Computed values

* cubic Li2S: PBE0@PBE calculated width of the largest electronic gap close to EF 4.992 eV, calculated E_LUMO − E_HOMO 4.992 eV
* rhombohedral Ge1 S4 Sb2 (R3m): LDA calculated width of the largest electronic gap close to EF 0.234 eV, calculated E_LUMO − E_HOMO 0.234 eV
* hexagonal LaCl3, v_{Cl}^0, 24-site supercell: r²SCAN+rVV10 calculated width of the largest electronic gap close to EF 3.820 eV, calculated E_LUMO − E_HOMO 0.528 eV [lab value: undoped LaCl3 (P63/m): optical gap = 6.53 eV (10 K, luminescence excitation spectrum)]
* Sn3GeO8 (Immm): PBE calculated width of the largest electronic gap close to EF 0.612 eV, calculated E_LUMO − E_HOMO 0.612 eV